Simulation summary

Formula	Space group	Method	Result	observed
Tl4OBr2	C2/m	r2SCAN+rVV10	volume 28 Å³/atom	-
AlIr3Ta2Li2	R3m	DFT-PBE	net magnetic moment 0.0 μB/atom	-
Ga2Co4FeW	I4_1/amd	DFT-r2SCAN	volume 12 Å³/atom	-
NbSiSeBr7	C2	r2SCAN+D4	formation energy -0.9 eV/atom	-
PtHg2F6	I4/mmm	DFT-HSE06	formation energy -1.3 eV/atom	-
KBaBiHfO6	F-43m	DFT-r2SCAN	density 7.57 g/cm³; energy above competing phases -1 meV/atom; cohesive energy 5.33 eV/atom	-
NpGa2	P4332	DFT-r2SCAN	largest atomic moment 3.84 μB; magnetisation 0.00 T; size of the spin polarisation at Fermi level 0.0 %; lead of parallel spins over the best other order -23 meV per magnetic atom	NpGa2 (P6/mmm): ordered moment 2.39 μB (for Np, Mössbauer spectroscopy and magnetization)
Rb2Tl7Br9	Amm2	DFT-r2SCAN	volume 42 Å³/atom	-
FeAgCaF6	R-3	DFT-r2SCAN	largest atomic moment 3.95 μB; magnetisation 0.00 T; lead of parallel spins over the best other order -5 meV per magnetic atom	-
RhNaGeO4	P4_122	DFT-r2SCAN	formation energy -1.6 eV/atom	-
NaAlS2	P43212	DFT-r2SCAN	net magnetic moment 0.0 μB/atom	-
ScFeLiS3	P6_322	r2SCAN+rVV10	formation energy -1.5 eV/atom	-
C14 V2Ta	-	DFT-r2SCAN	density 10.50 g/cm³; cohesive energy 5.90 eV/atom; states at Fermi level 0.752 per eV per atom	-
Li3Fe2O8	C2	DFT-PBE	density 2.54 g/cm³; energy above competing phases 69 meV/atom; cohesive energy 4.32 eV/atom; states at Fermi level 0.45 per eV per atom	-
MnVTi	Imma	DFT-r2SCAN	largest atomic moment 2.42 μB; magnetisation 0.07 T; size of the spin polarisation at Fermi level 46 %	-
potassium hexafluoroarsenate (KAsF6)	F-43m	PBE0	volume 19 Å³/atom	KAsF6 (R-3): volume 14.17 Å³/atom (291 K, diffraction)